How well do first-principles methods describe NaCu3Ru4O12 (Im-3)?

Debye temperature. Experiment gives 529 K (polycrystal, calorimetric, T³ term of the heat capacity). Calculations give 610 K with DFT-r2SCAN.

Volume. In the lab it is 10.16 Å³/atom (diffraction). Calculations give 10.23 Å³/atom with DFT-PBE, 10.05 Å³/atom with DFT-r2SCAN and 10.11 Å³/atom with r2SCAN+U.